Simulation summary

Task: estimate the non-SCC DFTB (tight binding) result for orthorhombic tridymite (SiO$_{2}$) in C222$_{1}$ (-0.8% uniaxial strain along [100]).
Answer: volume 14 Å³/atom
In the lab, unstrained SiO2 (C2221) shows a volume of 15.08 Å³/atom (diffraction).

Task: estimate the rVV10 result for gamma-GaSe in R3m (+0.75% biaxial strain in the (0001) plane).
Answer: volume 26 Å³/atom
Measurements on unstrained GaSe (P63/mmc) find a volume of 24.24 Å³/atom (diffraction).

Task: estimate the PET-OMAD-S (machine-learned potential) result for In2Ag4Cl5Br in P3m1.
Answer: volume 30 Å³/atom

Task: estimate the PET-OMAD-S (machine-learned potential) result for ordered PtSi$_{0.25}$Ge$_{0.75}$ in Pm (+3% biaxial strain in the (100) plane).
Answer: volume 16 Å³/atom

Q: What does GGA-PBE give for Nd$_{2}$Ni$_{3}$Al$_{5}$Pb$_{4}$ in Cmcm?
A: The volume is 22 Å³/atom.

Task: estimate the GGA-PBEsol result for CuInW2O8 in C2/c (-1.2% biaxial strain in the (100) plane).
Answer: volume 11 Å³/atom
In experiments on unstrained CuInW2O8 (C2/c), the volume is 11.68 Å³/atom (diffraction).

Task: estimate the CHGNet 0.3.0 (machine-learned potential) result for CaAu$_{5}$ in F-43m (-2% biaxial strain in the (111) plane).
Answer: volume 20 Å³/atom

Q: What does GGA-PBE give for Ni$_{2}$Ge in P6$_{3}$/mmc (at 10 GPa)?
A: The volume is 11 Å³/atom.